Crystal  Symmetry  Case  Theory  Remark  Result  measured
Hf2Si  I4/mcm  -1% uniaxial strain along [110]  PBEsol  -  minimum optical phonon frequency ω_min at the Γ point (imaginary modes negative) 107.2 cm-1  -
SrAg2GaSn  Imm2  -  LDA  -  D(E) averaged from about 0.2 eV below to about 0.2 eV above E_F 0.468 states/eV per atom  -
LaNbO4  I41/a, No. 88  +1.5% uniaxial strain parallel to [001]  PET-OMat-S (machine-learned potential)  -  energy difference ΔE with respect to the unstrained lattice 1.169 meV/atom; tension-positive uniaxial stress 1.703 GPa  -
NaInSe2  P-3m1, No. 164  biaxially strained by -2% in the (0001) plane  PBEsol  -  minimum optical phonon frequency ω_min at the Γ point (imaginary modes negative) 106.1 cm-1  -
NiAuCu2  R3m, No. 160  -  r2SCAN+rVV10  -  D(E) averaged from about 0.2 eV below to about 0.2 eV above E_F 0.531 states/eV per atom; ⟨v_F⟩ 5.575 10⁵ m/s; spin polarization around the Fermi energy -36.88 %; maximum site-projected spin moment 0.456 Bohr magnetons  -
CdMoN2  P63/mmc, No. 194  -  r2SCAN  -  D(E) averaged from about 0.2 eV below to about 0.2 eV above E_F 0.090 states/eV per atom  -
Sr2CaO3  P-3m1, No. 164  -  r2SCAN  -  orientationally averaged effective hole mass (harmonic average) 0.884 m_0  -
ReCu4In  F-43m, No. 216  -  PBEsol  -  minimum optical phonon frequency ω_min at the Γ point (imaginary modes negative) 73.02 cm-1  -
NbZr2SiC4  P3m1, No. 156  -  r2SCAN  -  volume 14.3 A^3/atom  -
NiSi  P213, No. 198  using the NiGe cell parameters  PBEsol  without LO-TO splitting  highest-frequency Γ mode without LO–TO splitting 305 cm-1  NiSi (Pnma): highest zone-centre phonon = 398 cm⁻¹ (film, Raman scattering at room temperature)
rhombohedral KNbO3  R3m  -1.5% uniaxial strain along [1-100]  r2SCAN  -  minimum optical phonon frequency ω_min at the Γ point (imaginary modes negative) 103.3 cm-1; mean high-frequency relative permittivity 4.884; isotropically averaged refractive index n(λ → ∞) 2.210  unstrained KNbO3 (Amm2): electronic permittivity = 4.69, refractive index = 2.33 (at 633 nm)
Al2BiSbTe4  P2/m  -  TM  doubtful: it relaxed to a cell whose proportions differ from the given one's by over 8%  volume 26.6 A^3/atom  -
K2Na2GeO4  C2/m, No. 12  using the K2Na2SnO4 cell parameters  HSE06  -  calculated lowest direct band-gap energy E_dir 2.145 eV  -
TiPt3S3Se5  Pm, No. 6  using the ZrPt3S3Se5 cell parameters  HSE06+D3(BJ)  -  calculated lowest direct band-gap energy E_dir 0.690 eV  -
AuCu2In  I-4m2  -  HSE06  -  D(E) averaged from about 0.2 eV below to about 0.2 eV above E_F 0.258 states/eV per atom; ⟨v_F⟩ 12.38 10⁵ m/s  -
PdPbS4  C2/m, No. 12  using the PdSnS4 cell parameters  HSE06+D3(BJ)  -  calculated band gap 0.68 eV  -
ordered GaAlTe0.5Se2.5  Cm, No. 8  -  r2SCAN+D3(BJ)  -  volume 23.9 A^3/atom  -
Y2IrSi  Amm2, No. 38  +1% uniaxial strain parallel to [001]  PET-OMat-S (machine-learned potential)  -  energy difference ΔE with respect to the unstrained lattice 0.463 meV/atom; tension-positive uniaxial stress 0.674 GPa  -
Pd5SnAs  P4/mmm  -  PET-MAD-S 1.6 (machine-learned potential)  -  C44 51.08 GPa; Poisson's ratio (Voigt–Reuss–Hill average) 0.353; longitudinal sound speed in the polycrystalline material 4.324 km/s; polycrystalline transverse sound velocity 2.064 km/s; θ_D from elastic constants 272.8 K  -
TeO2  C2, No. 5  -  HSE06  -  calculated band gap 3.88 eV  TeO2 (amorphous): optical gap = 3.37 eV
GaN  P42/mnm, No. 136  under 8 GPa pressure  PBEsol  without LO-TO splitting  highest-frequency Γ mode without LO–TO splitting 767 cm-1  GaN (F-43m) at ambient pressure: highest zone-centre phonon = 552 cm⁻¹
CdCl2  P-3m1, No. 164  -  HSE06+D3(BJ)  -  calculated band gap 4.98 eV  CdCl2 (phase not stated): band gap = 6.7 eV (35 K, approximate, onset of interband transition above exciton peak, reflectance)
ordered GaSe0.25S0.75  Cm, No. 8  -  MACE-MPA-0+D3(BJ) (machine-learned potential)  without LO-TO splitting  highest-frequency Γ mode without LO–TO splitting 341 cm-1  -
ordered Ba0.5Sr0.5CaLa2O5  I422, No. 97  -  r2SCAN  -  minimum optical phonon frequency ω_min at the Γ point (imaginary modes negative) -71.61 cm-1; mean high-frequency relative permittivity 4.221; isotropically averaged refractive index n(λ → ∞) 2.054; birefringence n_∥ − n_⊥ relative to the optic axis -0.023  -
CsCl-type LaIn  Pm-3m  -  LDA  -  calculated band gap 0.00 eV  -
CuAlSn  F-43m, No. 216  -  HSE06  -  minimum optical phonon frequency ω_min at the Γ point (imaginary modes negative) 174.5 cm-1  -
W3VCN  Imm2, No. 44  biaxially strained by -3% in the (010) plane  PBEsol  -  minimum optical phonon frequency ω_min at the Γ point (imaginary modes negative) 123.9 cm-1  -
BaCaSi4  P-3m1  -  rSCAN  doubtful: it includes the strain energy of another functional's geometry  ΔH_f -0.38 eV atom⁻¹  -
ZrSe2Br2  C2/m, No. 12  -  r2SCAN+D3(BJ)  -  minimum optical phonon frequency ω_min at the Γ point (imaginary modes negative) 53.26 cm-1  -
ordered AuMg0.5Zn0.5  P4/mmm, No. 123  -  PBEsol  -  calculated band gap 0.00 eV  -
ordered Sn0.5Si0.5Pb3  P3m1, No. 156  -  PBEsol  -  incompressibility 34 GPa  -
MgTlO6I  P312, No. 149  -  HSE06  without LO-TO splitting  highest-frequency Γ mode without LO–TO splitting 744 cm-1  -